Simulation summary

Pd2AsP3 (P1) | LDA | formation energy per atom: -0.44 eV atom⁻¹
tantala (Cmmm) | HSE06@PBE | calculated energy band gap: 3.95 eV; vs experiment: Ta2O5 (phase not stated): band gap 4.0 eV (approximate)
BiSbSe3 (C2/m) | HSE06 (remark: doubtful: the step to a band edge, which was taken from another method's bands, may not hold here) | calculated energy band gap: 0.51 eV
PdNi (P-6m2), cobalt-for-nickel substitution, 1 in 18 | r²SCAN (remark: doubtful: the cells may be in different spin or electronic states, so their differences needn't come from the stated change) | average DOS within approximately ±0.4 eV of the Fermi level: 1.176 states/eV per atom | spin polarization ratio near the Fermi energy: -70.40 % | total magnetization of the cell: 20.67 μB | largest atomic spin magnetic moment: 2.217 μB
HfPtSi (Pnma), neutral platinum on the silicon site, 24-atom cell, from the pure elements | PET-OMat-S (machine-learned potential) | formation energy E_f: 0.78 eV
Ge2SSe (Pmc21), free-standing 2D crystal, 1 layer | HSE06@PBE | E_vac − E_VBM: 4.90 eV; vs experiment: Ge2SSe (alloy, Pnma): ionisation energy 5.6 eV (XPS)
YInN2(110) surface (P4/mmm), 4.8 Å film | PBE (remark: doubtful: it includes the strain energy of another functional's geometry) | surface energy σ: 0.70 J/m2
ScAuGe (P63mc) | MACE-MPA-0 (machine-learned potential) | formation energy per atom: -0.73 eV atom⁻¹
NiCuAl3 (P3m1), iron-for-nickel substitution (site 3 of 3), 1 in 9 | PBE | average DOS within approximately ±0.4 eV of the Fermi level: 0.228 states/eV per atom
C15 HfZn2 (Fd-3m) | PBEsol | cell parameter a: 7.236 angstrom; vs experiment: a = 7.32 Å (diffraction)
thallium(111) surface (Im-3m), 5.7 Å film | PET-OMAD-S (machine-learned potential) | surface energy σ: 0.42 J/m2; vs experiment: Tl (phase not stated): mean surface energy 0.562 J/m² (545 K, in vacuum or argon)
Sn2Ge2Te5Se3, sheet | MACE-MPA-0 (machine-learned potential) | formation energy per atom: -0.08 eV atom⁻¹